Simulation summary

According to PET-OMAD-S+D3(BJ) (machine-learned potential), CaMg2Bi2 [P-3m1] has an average volume per atom of 28 Å^3/atom. As measured, it has a volume of 29.57 Å³/atom (173 K, diffraction).

According to AM05, Ag1 Ba1 La2 [P4mm, #99] has an average volume per atom of 35 Å^3/atom.

According to vdW-DF, F2 O1 Sn2 [C2/m, #12] has an average volume per atom of 21 Å^3/atom. When it is measured, the volume is 18.87 Å³/atom (diffraction).

At the SOGGA11 level, AlVO₄ (aluminum vanadate) [C2/m, #12] shows an average volume per atom of 11 Å^3/atom.